First-principles data

When tetragonal As₂BaCrNi [I-4m2] (at 8 GPa) is calculated with DFT-r2SCAN (remark: doubtful; without LO-TO splitting), the highest optical phonon frequency at Γ is 320 cm^-1.
We ran PET-MAD-S 1.6 (machine-learned potential) on monoclinic ordered Mg₀.₈Hg₀.₂O [C2/m] and found that its B0 is 142 GPa.
When HgZn3Te2S2 [Cm] is calculated with Stillinger-Weber (force field), the B0 is 75 GPa.
When orthorhombic HgSeTe₃Zn₃ [Pmm2] is calculated with TASK (remark: doubtful), the hole effective mass mh* harmonically averaged over directions is 0.458 mₑ.
When InAl3As4 [R3m] is calculated with DFT-PBEsol (remark: doubtful), the c-axis κ_lat at room temperature is 10.73 W m⁻¹ K⁻¹.
When Y4Ge2N [I4/mmm] is calculated with DFT-r2SCAN, the density of states within about 0.2 eV of the Fermi energy is 0.694 states/eV per atom.
We ran DFT-r2SCAN on CuAl2-type AgIn₂ (-4.5% biaxial strain in the (110) plane) (remark: without LO-TO splitting) and found that its highest optical phonon frequency at Γ is 202 cm^-1.
When trigonal S₃Sr₂Y [P-3m1] is calculated with DFT-PBEsol (remark: without LO-TO splitting), the highest optical phonon frequency at Γ is 276 cm^-1.
In experiments on AlN (P63mc), the electron mobility is 426 cm²/(V s). In experiments on AlN (wurtzite, P63mc), the hole mobility is 14 cm²/(V s) (highest value). When cubic AlN [F-43m] is calculated with PBEsol on HSE06 bands + spin-orbit coupling, the electron mobility averaged over all directions at room temperature is 629.6 cm² V⁻¹ s⁻¹ and the μh (300 K, directional average) is 27.20 cm² V⁻¹ s⁻¹.
When BaYPd2P2 [P-3m1] is calculated with DFT-r2SCAN, the ΔHf is -1.27 eV atom⁻¹.
We ran DFT-PBEsol on tetragonal AlAuSe₂ [P4₂/m] and found that its B0 is 15 GPa.
We ran N12 on tetragonal Bi₂CaCdCs₂ [P-4m2] and found that its calculated smallest valence-to-conduction band gap at the same k-point is 0.247 eV.
We ran DFT-r2SCAN on trigonal Au₂CrO₂ [P-3m1] (+0.5% biaxial strain in the (0001) plane) and found that its V/N is 13.2 Å³ per atom.
We ran PET-MAD-S 1.6 (machine-learned potential) on orthorhombic Al₂InN₆Sc₃ [Pmmm] and found that its V/N is 10.6 Å³ per atom.
When monoclinic KO₂RbTl₂ [Cm] (-1.6% biaxial strain in the (010) plane) is calculated with PET-OMat-S+D3(BJ) (machine-learned potential), the V/N is 24.0 Å³ per atom.
When HfZrMoPt [P4mm] is calculated with WC (remark: doubtful: it includes the strain energy of another functional's geometry), the ΔHf is -0.63 eV atom⁻¹.
As measured, HfTaNb (alloy, Im-3m) has an electron–phonon coupling constant of 0.868 (by McMillan's formula, McMillan formula). We ran DFT-r2SCAN on HfTaNb [P3m1] and found that its basal-plane resistivity due to electron-phonon scattering at room temperature is 78.35 μΩ cm, its phonon-induced electrical resistivity in the c direction at room temperature is 44.16 μΩ cm, its λ is 1.467 and its mean free path of electrons at room temperature is 1.619 nm.
When tetragonal CaPd₂Zr [P4/mmm] is calculated with optB88-vdW, the V/N is 20.8 Å³ per atom.
We ran DFT (LDA) on monoclinic O₄SnZr [Pc] and found that its calculated smallest valence-to-conduction band gap at the same k-point is 2.997 eV.
When cubic MoRhTaTi [F-43m] is calculated with DFT-PBEsol, the ħω_p (directional average) is 4.032 eV, the ρ × λ (directional average) is 15.71 10⁻¹⁶ Ω m², the Poisson's ratio (Voigt–Reuss–Hill average) is 0.303, the isotropic aggregate VP is 5.660 km/s, the polycrystalline transverse sound velocity is 3.007 km/s and the θD from the mean sound velocity is 402.8 K.
When tetragonal AuGaScTi [P4mm] is calculated with DFT-PBEsol, the c13 is 106.4 GPa, the c33 is 170.8 GPa, the c44 is 82.76 GPa, the ħω_p (directional average) is 3.911 eV, the ωp (basal plane) is 4.222 eV and the unscreened plasma frequency along c is 3.198 eV.
We ran DFT-r2SCAN on Ag2SnPbBr6 [Cm] and found that its ΔHf is -0.82 eV atom⁻¹.
We ran DFT-PBEsol on tetragonal ordered Cd₀.₇₅Zn₀.₂₅S [P-4m2] (remark: without LO-TO splitting) and found that its highest optical phonon frequency at Γ is 303 cm^-1.
When ScCu4In [F-43m] (+1.6% uniaxial strain along [001]) is calculated with DFT-r2SCAN, the lowest ω_opt(Γ) (< 0 if imaginary) is 106.4 cm^-1.